DFT results

Q: What does HSE give for a Be atom occupying a Zn lattice site (Be(Zn)) in chalcopyrite ZnSnAs₂ (1/8 substitution)?
A: The calculated largest spacing between adjacent energy levels near the Fermi level is 0.838 eV and the calculated electronic gap between occupied and empty levels is 0.838 eV.
When undoped ZnSnAs2 (I-42d) is measured, the band gap is 0.59 eV (single crystal).

Q: What does Hartree-Fock give for Au substituting for Pd in La2Pd2O5 [P42/m] (1 in 8) (remark: doubtful: the cell isn't fully relaxed)?
A: The calculated largest spacing between adjacent energy levels near the Fermi level is 10.87 eV and the calculated electronic gap between occupied and empty levels is 10.87 eV.

Q: What does HSE give for a neutral O vacancy in TiRuO3 [R-3] (40-atom cell)?
A: The calculated largest spacing between adjacent energy levels near the Fermi level is 1.587 eV and the calculated electronic gap between occupied and empty levels is 1.587 eV.

Q: What does HSE give for Rb₂Co₂NiS₄ [Fmmm]?
A: The calculated largest spacing between adjacent energy levels near the Fermi level is 1.968 eV, the calculated electronic gap between occupied and empty levels is 1.968 eV and the largest local magnetic moment (spin contribution) is 1.069 μ_B.

Q: What does HSE give for a neutral In vacancy (V(In)) (site 3 of 3) in KIn₅S₈ [C2/m] (cell size N_atoms = 28) (remark: doubtful: the cell, or its vacuum, may be too small for this result)?
A: The calculated largest spacing between adjacent energy levels near the Fermi level is 1.379 eV, the calculated electronic gap between occupied and empty levels is 0.780 eV and the largest local magnetic moment (spin contribution) is 0.304 μ_B.

Q: What does HSE give for Pb₂Sn₂S₃Se [P4mm] (remark: doubtful: the cells may differ in a second way, such as a distortion that only some of them made, so their differences needn't come from the stated change)?
A: The calculated largest spacing between adjacent energy levels near the Fermi level is 0.214 eV.

Task: estimate the DD-PBE0 result for Cd3HgZn2Te6 [P1].
Answer: calculated largest spacing between adjacent energy levels near the Fermi level 0.845 eV and calculated electronic gap between occupied and empty levels 0.845 eV

Task: estimate the GGA-PBEsol result for La substituting for Y in BaYF5 [C2/c] (1 in 4) (remark: doubtful).
Answer: calculated largest spacing between adjacent energy levels near the Fermi level 6.880 eV and calculated electronic gap between occupied and empty levels 6.880 eV

Task: estimate the HSEsol result for a Cl atom occupying an O lattice site (Cl(O)) (5-fold site) in NaLiCO₃ [P-62m] (1/18 substitution).
Answer: calculated largest spacing between adjacent energy levels near the Fermi level 3.128 eV, calculated electronic gap between occupied and empty levels 3.128 eV, total spin magnetic moment of the cell 1 μ_B and largest local magnetic moment (spin contribution) 0.291 μ_B

Q: What does GGA-PBEsol give for SiO2 [P212121]?
A: The calculated largest spacing between adjacent energy levels near the Fermi level is 5.571 eV and the calculated electronic gap between occupied and empty levels is 5.571 eV.
Experimentally, SiO2 (α-quartz, P3121) has a band gap of 8.9 eV.

Task: estimate the HSE result for a two-dimensional crystal of Hf₃TiS₄Se₄.
Answer: calculated largest spacing between adjacent energy levels near the Fermi level 1.129 eV and calculated electronic gap between occupied and empty levels 1.129 eV

Q: What does PBE0-1/3 give for a neutral Se vacancy (V(Se)) (site 3 of 3) in HfPt₄S₄Se₆ [C2/m] (cell size N_atoms = 30)?
A: The calculated largest spacing between adjacent energy levels near the Fermi level is 1.180 eV and the calculated electronic gap between occupied and empty levels is 1.180 eV.

Task: estimate the evGW@r2SCAN result for a Se atom occupying a S lattice site (Se(S)) in CdI2-type SiS₂ (5.56% Se doping).
Answer: calculated largest spacing between adjacent energy levels near the Fermi level 2.621 eV and calculated electronic gap between occupied and empty levels 2.621 eV

Q: What does HSE give for a B atom occupying a Ge lattice site (B(Ge)) in clinoenstatite-type MgGeO₃ (1/8 substitution)?
A: The calculated largest spacing between adjacent energy levels near the Fermi level is 2.462 eV, the calculated electronic gap between occupied and empty levels is 2.462 eV, the total spin magnetic moment of the cell is 1 μ_B and the largest local magnetic moment (spin contribution) is 0.685 μ_B.
Experiment gives undoped MgGeO3 (Pbca) an optical gap of 5.68 eV (polycrystal, 295 K, diffuse reflectance).

Task: estimate the HSE result for a Nb atom occupying a Ti lattice site (Nb(Ti)) in Cs₂Ag₂TiS₄ [P4₂/mcm] (1/4 substitution).
Answer: calculated largest spacing between adjacent energy levels near the Fermi level 1.518 eV, calculated electronic gap between occupied and empty levels 0.821 eV, total spin magnetic moment of the cell 1 μ_B and largest local magnetic moment (spin contribution) 0.621 μ_B
In experiments on undoped Cs2Ag2TiS4 (P42/mcm), the optical gap is 2.44 eV (at an unstated temperature, from optical measurements).

Task: estimate the sX-LDA result for Cl substituting for Br (site 1 of 3) in K2TeBr6 [P21/c] (8.33% Cl).
Answer: calculated largest spacing between adjacent energy levels near the Fermi level 2.841 eV and calculated electronic gap between occupied and empty levels 2.841 eV
In the lab, undoped K2TeBr6 (P21/c) shows an optical gap of 2.17 eV (optical).

Q: What does HSE06+D3(BJ) give for MgSnO₂ [Fmm2]?
A: The calculated largest spacing between adjacent energy levels near the Fermi level is 3.753 eV and the calculated electronic gap between occupied and empty levels is 3.753 eV.

Task: estimate the DD-r2SCANH result for Fr₂YInI₆ [Fm-3m].
Answer: calculated largest spacing between adjacent energy levels near the Fermi level 4.196 eV and calculated electronic gap between occupied and empty levels 4.196 eV

Task: estimate the WC result for a Sb atom occupying a Ge lattice site (Sb(Ge)) (site 1 of 2) in YGe₂NbO₈ [I-4m2] (1/6 substitution) (remark: doubtful).
Answer: calculated largest spacing between adjacent energy levels near the Fermi level 1.317 eV

Task: estimate the GGA-PBEsol result for a neutral S vacancy (V(S)) in ordered ZnS₀.₂₅Se₀.₇₅ [Cm] (cell size N_atoms = 32).
Answer: calculated largest spacing between adjacent energy levels near the Fermi level 1.665 eV and calculated electronic gap between occupied and empty levels 1.665 eV

Q: What does GGA-PBEsol give for Zn substituting for B in LiBaBO3 [P21/c] (12.5% Zn)?
A: The calculated largest spacing between adjacent energy levels near the Fermi level is 4.252 eV and the calculated electronic gap between occupied and empty levels is 0.086 eV.

Task: estimate the HISS result for a neutral Cl vacancy (next to 2 Gd) in Gd2SCl4 [C2/c] (28-atom cell).
Answer: calculated largest spacing between adjacent energy levels near the Fermi level 4.100 eV, calculated electronic gap between occupied and empty levels 0.560 eV, total spin magnetic moment of the cell 57 μ_B and largest local magnetic moment (spin contribution) 7.146 μ_B

Q: What does BLYP give for a Fe atom occupying a Zn lattice site (Fe(Zn)) in wurtzite ZnTe (12.5% Fe doping) (remark: doubtful)?
A: The calculated largest spacing between adjacent energy levels near the Fermi level is 0.354 eV.
In the lab, ZnTe (P63mc) shows a band gap of 2.3 eV (nanostructure, micro-photoluminescence of single nanowires at room temperature).

Task: estimate the DD-RSH-CAM result for a Sn atom occupying a Pb lattice site (Sn(Pb)) in K₂PbSeTe [P-1] (1/6 substitution).
Answer: calculated largest spacing between adjacent energy levels near the Fermi level 1.932 eV and calculated electronic gap between occupied and empty levels 1.932 eV